crystal  symmetry  system  functional  cell volume per atom [Å^3/atom]  observed
Na4CoH6  Im-3m  -  r²SCAN  13.2  -
KCrAs  P4/nmm  -  r²SCAN  25.0  -
KCu3O4  P4/mmm  -  r2SCAN+rVV10  13.8  -
Pd2ClF3  Pmn2_1  -  r2SCANh  15.4  -
CsRbO  R-3m  -  HSE  32.9  -
TlSrF3  P4/nmm  -  HSE  20.3  -
Cs2SrSnTe4  I-42m  -  r2SCAN+rVV10  41.5  -
Na2WTcO6  P2_1/c  -  r2SCAN+U  11.3  -
RbBaLuF6  P-6  -  HSE  15.5  -
Mg2BC2N2(CN)  P3m1  -  r2SCAN+rVV10  14.1  -
Nb2Re4BeC  Amm2  NM calculation  r²SCAN  13.2  -
ScMgNiAl  C2/m  -  r²SCAN  17.3  -
La5NiPb3  P6_3/mcm  -  r²SCAN  32.2  -
Li4Fe2O7(O2)  P1  -  GGA-PBE  12.1  -
MnFeAs  Pnma  -  r²SCAN  14.3  MnFeAs (P4/nmm): volume = 14.00 Å³/atom (diffraction)
CrP2O6  C2/m  -  r2SCAN+U  13.4  -
Y3BiSe2S4  P2_1/m  -  r2SCAN+D4  28.3  -
Ti7O12  P-6  -  GGA-PBE  8.8  -
Li2MgGeO4  I-4m2  -  r²SCAN  8.6  -
LiMgP  Pnma  -  LAK  17.9  -
Y2BiO3Br3  C2/m  -  r²SCAN  21.4  -
fergusonite YNbO4  C2/c  -  r²SCAN  12.3  volume = 12.36 Å³/atom (diffraction)
BaSiO3  Cmc2_1  -  PBE0  16.3  -
Mg5CdBi4  P-4m2  -  r²SCAN  31.7  -
TaNS  P4/nmm  -  r²SCAN  12.8  -
Cr2S2Cl  Pnma  -  r²SCAN  18.9  -
NaCuFe2Se4  Cm  -  r²SCAN  24.6  -
In2SbAs  P-4m2  -  HSE06+D3  30.3  -
Ta3AlC2 MAX phase  -  -  r²SCAN  13.2  volume = 13.18 Å³/atom (293 K, diffraction)
Sr2ZrNbO6  P21/c  -  GGA-PBEsol  13.3  -
VCrP  P4/nmm  NM calculation  GGA-PBE  12.2  -
Rb2HgNiCl6  Fm-3m  -  r2SCAN+rVV10  25.3  -